Computed values

Compound  Space group  Method  Remark  Result  expt.
Co₂LiTeO₆  #1  HSE06  -  calculated min. direct gap 2.25 eV; calculated electronic band gap E_g with SOC included 1.84 eV  -
In₂Ba₂Si₃O₁₀S  #29  HSE06  -  calculated min. direct gap 4.49 eV; calculated electronic band gap E_g with SOC included 4.44 eV  In2Ba2Si3O10S (orthorhombic): band gap = 4.64 eV
Mg2(BO3)F  Pnma  HSE06  -  calculated min. direct gap 6.57 eV; calculated electronic band gap E_g with SOC included 6.54 eV  -
cadmium manganese titanium oxide (CdMn₂TiO₆)  #146  HSE06  -  calculated min. direct gap 2.08 eV  -
potassium barium plutonium oxide (K₃BaPu₂O₉)  #8  r2SCAN  -  calculated min. direct gap 0.75 eV; calculated electronic band gap E_g with SOC included 0.50 eV  -
copper titanium sulfide (Cu₂TiS₃)  #9  HSE06  -  calculated min. direct gap 1.54 eV; calculated electronic band gap E_g with SOC included 1.35 eV  -
EuKPSe₄  #11  HSE06  -  calculated min. direct gap 1.58 eV  band gap = 1.88 eV
SrY2O4  Cmcm  HSE06  -  calculated min. direct gap 4.76 eV; calculated electronic band gap E_g with SOC included 4.69 eV  SrY2O4 (Pnma): band gap = 6.1 eV (vacuum-ultraviolet reflectance)
TbTlP₂Se₆  #4  HSE06  4f levels left out  calculated min. direct gap 2.34 eV; calculated electronic band gap E_g with SOC included 2.04 eV; calculated min. direct gap (incl. SOC) 2.32 eV  -
C₁₂H₂₁CuN₂Si  #2  HSE06  -  calculated min. direct gap 4.29 eV; calculated electronic band gap E_g with SOC included 4.28 eV  -
Na₃PTe₄  #217  HSE06  -  calculated min. direct gap 0.33 eV; calculated electronic band gap E_g with SOC included 0.34 eV; calculated min. direct gap (incl. SOC) 0.34 eV  -
Na₆TeO₆  #148  HSE06  -  calculated min. direct gap 3.82 eV; calculated electronic band gap E_g with SOC included 3.69 eV; calculated min. direct gap (incl. SOC) 3.82 eV  -